1. Sn2SSe (Pmn21): r²SCAN+rVV10 (remark: without LO-TO splitting) highest zone-center phonon 264 cm-1
2. Ni₂PtTeO₆ (R3, #146): MACE-MPA-0 (machine-learned potential) (remark: without LO-TO splitting) highest zone-center phonon 584 cm-1
3. Al₂GaP₃ (I-4m2, #119), (100)-plane biaxial strain: -1%: PBEsol (remark: without LO-TO splitting) highest zone-center phonon 453 cm-1
4. ordered Hf₀.₅Zr₀.₅O₂ (Cmmm, #65), (001)-plane biaxial strain: +3%: PBEsol (remark: without LO-TO splitting) highest zone-center phonon 731 cm-1
5. ordered Mg₀.₂₅Zn₀.₇₅O (Cm, #8), (100)-plane biaxial strain: +1.2%: rigid-ion Morse (force field) (remark: without LO-TO splitting) highest zone-center phonon 642 cm-1
6. Ta₂CN (P-6m2, #187): optB88-vdW (remark: without LO-TO splitting) highest zone-center phonon 663 cm-1
7. W4BSe (I-4m2): PET-MAD-S 1.6 (machine-learned potential) (remark: without LO-TO splitting) highest zone-center phonon 523 cm-1
8. Cu2YGaS4 (I-4): SevenNet-l3i5 (machine-learned potential) (remark: without LO-TO splitting) highest zone-center phonon 308 cm-1
9. BVO₄ (Cmmm, #65): SevenNet-0 (machine-learned potential) (remark: without LO-TO splitting) highest zone-center phonon 938 cm-1
10. B₄P₂AsSb (Pmm2, #25), uniaxial ε_[001] = +2%, ε_⊥ = 0: r²SCAN (remark: without LO-TO splitting) highest zone-center phonon 723 cm-1
11. cuprite red copper oxide, uniaxial [001] strain of -1.5%: LDA+U (remark: without LO-TO splitting) highest zone-center phonon 686 cm-1 [experimental value: unstrained Cu2O (cuprite, Pn-3m): highest zone-centre phonon 605 cm⁻¹ (single crystal, infrared reflectance with Kramers-Kronig transformation)]
12. LaS (lanthanum monosulphide) (Fm-3m, #225), in the LaSe lattice: PBE (remark: without LO-TO splitting) highest zone-center phonon 201 cm-1